First-principles data

We ran DFT (PBE) on trigonal TaMo2 (space group P-3m1) (in the WMo2 lattice) and found that its N(E) within ~0.2 eV of E_F is 0.496 states/eV per atom and its average v_F is 7.633 10⁵ m/s.
We ran PET-OMAD-S (machine-learned potential) on orthorhombic ScGa2AlN4 (space group Cmmm) and found that its bulk modulus B is 218 GPa.
We ran HSE06@PBE on wurtzite CdSe (-2% (0001) biaxial strain) and found that its theoretical band gap is 1.4 eV. Experimentally, unstrained CdSe (P63mc) has a band gap of 1.8 eV (295 K).
We ran r2SCAN meta-GGA on L12 PdCu3 (space group Pm-3m) and found that its N(E) within ~0.2 eV of E_F is 0.344 states/eV per atom.
We ran HSE06 hybrid DFT on tetragonal B2AsBi (space group P-4m2) and found that its theoretical band gap is 0.9 eV.
We ran vdW-DF-cx on cubic Ta6SnSb (space group Pm-3) (remark: doubtful: it includes the strain energy of another functional's geometry) and found that its ΔH_mix relative to Ta3Sb (Pm-3n) and Ta3Sn (Pm-3n) is -4.409 meV per atom.
We ran DFT (PBEsol) on BeHgS2 (space group P-4m2) and found that its min. optical phonon freq. at Γ (imag. as negative) is 66.15 cm-1.
We ran HSE06@PBE on fluorite-type SrCl2 and found that its theoretical direct gap E_g,dir is 6.843 eV. Experiment gives it a band gap of 7.5 eV (Cl K and L2).
When RuCuAl4 (space group I422) is calculated with PET-OMAD-S (machine-learned potential) (remark: without LO-TO splitting), the highest-frequency Γ mode without LO–TO splitting is 364 cm-1.
We ran DFT (PBEsol) on cubic Cu (space group Fm-3m) and found that its bulk modulus B is 165 GPa. In experiments on Cu (Fm-3m), the bulk modulus is 140 GPa (fcc).
We ran r2SCAN meta-GGA on cubic LuH2 and found that its volume per atom is 10 Å³/atom. As measured, it has a volume of 10.62 Å³/atom (diffraction).
When hexagonal La2O3 (space group P-3m1) (at 8 GPa) is calculated with PET-OMAD-S (machine-learned potential) (remark: doubtful: it relaxed to a cell whose proportions differ from the given one's by over 8%), the elastic modulus C44 is 91.17 GPa, the Poisson's ratio (Voigt–Reuss–Hill average) is 0.058, the longitudinal wave speed c_L in a polycrystal is 5.197 km s⁻¹, the speed of sound (shear waves, polycrystal) is 3.559 km s⁻¹ and the Debye temperature from elastic wave velocities is 470.2 K. In experiments on La2O3 (P-3m1) at ambient pressure, the Debye temperature is 433 K.